First-principles data

HSE06@PBE run on Ruddlesden-Popper Sr2SnO4 [I4/mmm], +1% biaxial strain in the (001) plane finished: computed band gap Eg = 4.4 eV; vs experiment: unstrained Sr2SnO4 (Cmce): optical gap 4.6 eV (roughly, at an unstated temperature, by optical absorption)
PBEsol run on lanthanum oxyiodide (LaOI) [P4/nmm] finished: computed band gap Eg = 3.2 eV; vs experiment: optical gap 4.82 eV (powder, diffuse reflectance edge)
PBEsol+D3(BJ) run on InGaN2 [R-3m], (0001) plane strained biaxially by -3.6% finished: computed band gap Eg = 0.7 eV; vs experiment: In0.5Ga0.5N (alloy, wurtzite, P63mc): band gap 1.75 eV (film, 295 K, optical absorption)
PBEsol run on WHfTe2Se2, two-dimensional structure finished: computed band gap Eg = 0.0 eV